We ran PET-OMat-S (machine-learned potential) on C3Si2Ti [P3m1, trigonal] (-2% uniaxial strain along [0001]) and found that its volume is 11.3 Å³/atom.
When nickel orthosilicate spinel is calculated with DFT (PBEsol), the volume is 9.2 Å³/atom. When it is measured, the volume is 9.30 Å³/atom (293 K, diffraction).
We ran DFT (PBEsol) on ScNb2Al [P4/mmm] and found that its volume is 17.9 Å³/atom.
We ran GFN1-xTB (tight binding) on C5Si4Sn [R3m, rhombohedral] and found that its volume is 11.6 Å³/atom.
We ran MS1 on Ba2O6SnTi [Fm-3m, cubic] and found that its volume is 13.6 Å³/atom.
We ran HISS+SOC on CuGe2La2Pt [P-6m2, hexagonal] and found that its volume is 22.7 Å³/atom.
When Pb3Se2Sn2Te3 [R3m, rhombohedral] is calculated with r2SCAN meta-GGA, the volume is 31.6 Å³/atom.
When Bi5Ga5InP [Pmm2, orthorhombic] is calculated with DFT (PBEsol), the volume is 30.5 Å³/atom.
When CrV5 [P4/mmm, tetragonal] is calculated with r²SCAN+rVV10, the volume is 12.8 Å³/atom.
When lanthanum copper oxyselenide [P4/nmm, tetragonal] is calculated with r2SCAN meta-GGA, the volume is 18.1 Å³/atom. Experimentally, it has a volume of 18.19 Å³/atom (diffraction).
We ran SevenNet-0 (machine-learned potential) on Al3GeSr2 [P-6m2, hexagonal] and found that its volume is 27.2 Å³/atom.
We ran HSE12s on Sn3Si7 [I-4m2] and found that its volume is 23.9 Å³/atom.